GdRh3B (Pm-3m): theory against experiment

### Lattice constant a
| source | value | notes |
|---|---|---|
| PBEsol | 4.163 Å | calculated |
| lab | 4.183 Å | diffraction |

### Volume
| source | value | notes |
|---|---|---|
| PBE | 14.99 Å³/atom | calculated |
| r²SCAN+rVV10 | 14.59 Å³/atom | calculated |
| PBEsol | 14.43 Å³/atom | calculated |
| MACE-MPA-0 (machine-learned potential) | 15.04 Å³/atom | calculated |
| r2SCAN | 14.74 Å³/atom | calculated |
| lab | 14.64 Å³/atom | diffraction |

### Net moment
| source | value | notes |
|---|---|---|
| PBE | 0 μB/atom | calculated |
| revPBE | 1.362 μB/atom | calculated |
| r²SCAN+rVV10 | 1.272 μB/atom | calculated |
| LDA | 1.382 μB/atom | calculated |
| r2SCAN | 1.268 μB/atom | calculated |
| PBEsol | 1.401 μB/atom | calculated |
| PBE+U | 1.376 μB/atom | calculated |
| lab | 1.384 μB | saturation moment per atom, cubic perovskite, powder, in a saturating field, SQUID magnetometry |